| Crystal | Space group | Case | Theory | Remark | Result | experiment |
|---|---|---|---|---|---|---|
| CuAg | Pmmn | - | hybrid DFT (HSE06) | - | volume 15.1 Å3/atom | - |
| Ga4P2AsSb | P-4m2, No. 115 | - | DFT (PBEsol) | - | volume 22.7 Å3/atom | - |
| β-Y2Si2O7 | C2/m, No. 12 | - | r2SCAN+D3(BJ) | - | formation energy -3.55 eV/atom | - |
| Zn3CdTe2Se2 | Pmm2, No. 25 | - | Stillinger-Weber (force field) | - | volume 26.8 Å3/atom | - |
| Pd2BaP2 | I4/mmm, No. 139 | - | DFT (PBEsol) | without LO-TO splitting | ω_max(Γ) 275 1/cm | - |
| VLiMgO4 | Cmcm, No. 63 | at 5 GPa | DFT (PBEsol) | - | theoretical smallest valence-to-conduction band gap at the same k-point 3.550 eV | VLiMgO4 (Cmcm) at ambient pressure: band gap 3.43 eV (powder, UV-Vis diffuse reflectance) |
| Cd4S2SeTe | I-42m | - | DFT-LDA | - | formation energy -0.55 eV/atom | - |
| AlCu4Sc | F-43m, No. 216 | - | OFR2 | - | volume 13.5 Å3/atom | - |
| Sn2ZnMgAs4 | I-4, No. 82 | - | hybrid DFT (HSE06) | - | theoretical band gap 0.91 eV | - |
| ZnMgO2 | P-6m2, No. 187 | +2.4% uniaxial deformation along [1-100] | DFT (r2SCAN) | - | volume 11.2 Å3/atom | - |
| SnAgLi2 | F-43m, No. 216 | - | HISS | - | volume 17.6 Å3/atom | volume 17.58 Å³/atom (diffraction) |
| SnHgSe | P3m1, No. 156 | - | DFT (PBEsol) | - | cell parameter a 4.117 Å; lattice constant c 5.340 Å; crystallographic density Dx 8.437 g cm⁻³; mean nearest-neighbour distance 2.907 Å; average distance from Hg to its 6 nearest neighbors 3.037 Å | - |
| Co4NbTa3Ge4 | P-43m, No. 215 | - | HSE12 | - | softest optical mode frequency at q = 0 (negative if unstable) 120.4 1/cm | - |
| InGaP2 | P3m1 | at 1 GPa | DFT (PBEsol) | - | volume 22.4 Å3/atom | - |
| Ca3Al4Sn2 | P-62m | - | HISS | - | theoretical band gap 0.00 eV | - |
| IrZn6 | Fm-3m | - | vdW-DF-cx | - | density of states within about 0.2 eV of the Fermi energy 0.303 states/eV per atom | - |